First-principles data

1. Fe$_{2}$CaSi$_{2}$ (space group I4/mmm, tetragonal): r2SCAN formation energy -0.35 eV/atom
2. Cr$_{6}$B (space group Cmcm, orthorhombic): r2SCAN mean atomic volume 11.5 Å³/atom
3. ZrCoRh2 (space group Cmcm): r2SCAN crystal density 9.94 g/cc, energy above the lowest-energy combination of other phases 93 meV atom⁻¹, atomization energy per atom 5.85 eV/atom, electronic density of states at the Fermi level N(E$_{F}$) 0.56 per eV per atom
4. Mg$_{2}$FeO$_{5}$H$_{2}$ (space group P6$_{3}$/mmc, hexagonal): r2SCAN+rVV10 modulus of elasticity in shear 54 GPa, Young's modulus 136 GPa
5. CuBiBaF$_{7}$ (space group Pc, monoclinic): r2SCAN (remark: the magnetic order is undecided) magnetization M 0.00 μ_B/atom
6. Ti$_{3}$Cu$_{4}$S$_{6}$(100) surface (space group P2$_{1}$/m, monoclinic): r2SCAN surface energy σ 0.70 J m-2
7. wurtzite aluminium arsenide (space group P6$_{3}$mc, hexagonal): r2SCAN+rVV10 crystal density 3.72 g/cc, atomization energy per atom 4.00 eV/atom; vs measured: AlAs (F-43m): cohesive energy 3.78 eV per atom (bulk 3D crystal); AlAs (phase not stated): density 3760 kg/m³, or 3.76 g/cm³ (4 K)
8. MgGd$_{2}$O$_{4}$ (space group Fd-3m, cubic): r2SCAN mean atomic volume 14.9 Å³/atom
9. ZrScMgYO$_{6}$ (space group R3, rhombohedral): r2SCAN crystal density 4.67 g/cc, energy above the lowest-energy combination of other phases 91 meV atom⁻¹, atomization energy per atom 6.84 eV/atom
10. HP-bismuth sesquioxide: optB86b-vdW magnetization M 0.00 μ_B/atom
11. Y2FeNi9 (space group Immm): r2SCAN K$_{0}$ 159 GPa
12. AlMnO$_{3}$ (space group Pnma, orthorhombic): HSE06 calculated smallest direct gap 3.39 eV
13. infinite-layer SrCuO2 (space group P4/mmm): r2SCAN linear response, Monte Carlo linear-response Néel temperature T$_{N}$ 169 K; vs measured: SrCuO2 (phase not stated): Néel temperature 5 K (approximate value)
14. ZrSr$_{2}$Se$_{4}$ (space group Pbca, orthorhombic): r2SCAN crystal density 4.61 g/cc, energy above the lowest-energy combination of other phases 71 meV atom⁻¹, atomization energy per atom 4.73 eV/atom
15. LaSn2 (space group Cmmm), no spin: r2SCAN formation energy -0.71 eV/atom
16. GeRuO$_{4}$ (space group P-42$_{1}$m, tetragonal): r2SCAN calculated electronic band gap 0.00 eV
17. CuNiSc$_{2}$ (space group P4/mmm, tetragonal): r2SCAN magnetization M 0.00 μ_B/atom
18. Cr$_{2}$GeO$_{6}$ (space group P4$_{2}$/mnm, tetragonal): r2SCAN+U magnetization M 0.44 μ_B/atom
19. Co$_{3}$Fe(001) surface (space group Immm, orthorhombic): r2SCAN surface energy σ 2.51 J m-2
20. Bi$_{2}$Ag$_{2}$O$_{3}$ (space group C2, monoclinic): r2SCAN+rVV10 formation energy -0.88 eV/atom
21. MgTiNb2 (space group P21/m): r2SCAN (remark: the magnetic order is undecided) magnetization M 0.05 μ_B/atom
22. Mo$_{6}$Mg$_{4}$CuN$_{12}$ (space group P312, trigonal), double counting: fixed, bands: r2scan, kelvin: 600: r2SCAN+DMFT at 600 K with a fixed double counting proportion of states on the magnetic ions at the poorer edge of the DMFT band gap, defined as 0 if the gap is absent or set by a broad band 0.00 %
23. BiMoSbSe5 (space group P1): r2SCAN+rVV10 crystal density 6.25 g/cc, energy above the lowest-energy combination of other phases 44 meV atom⁻¹, atomization energy per atom 3.57 eV/atom
24. GeB$_{2}$Se$_{5}$ (space group P-4m2, tetragonal): r2SCAN+rVV10 mean atomic volume 21.8 Å³/atom
25. NiCo (space group Pmma, orthorhombic): r2SCAN magnetization M 1.32 μ_B/atom; vs measured: NiCo (alloy, Fm-3m): saturation moment per atom 1.235 μB (magnetic induction)
26. FeCa$_{2}$N$_{3}$ (space group C2/c, monoclinic): r2SCAN modulus of elasticity in shear 52 GPa, Young's modulus 133 GPa
27. SrLaAlTiO6 (space group R3): HSE06 calculated smallest direct gap 4.67 eV, calculated E$_{gap}$ with SO coupling 4.61 eV
28. TcSc$_{2}$O$_{5}$ (space group C2/c, monoclinic): r2SCAN crystal density 4.72 g/cc, atomization energy per atom 6.57 eV/atom
29. SiTe3 (space group Cc): r2SCAN+rVV10 mean atomic volume 34.4 Å³/atom
30. NiSc$_{2}$O$_{5}$ (space group C2/c, monoclinic): r2SCAN+U magnetization M 0.00 μ_B/atom
31. FeCsO$_{2}$ (space group P2$_{1}$3, cubic): r2SCAN+U mean atomic volume 18.9 Å³/atom
32. HgCuF$_{8}$ (space group P-1, triclinic): r2SCAN (remark: the magnetic order is undecided) largest atom-resolved magnetic moment 0.56 μ_B, saturation magnetic polarisation J$_{s}$ 0.09 T, min(E$_{non}$-FM) − E$_{FM}$ 0.0 meV per magnetic atom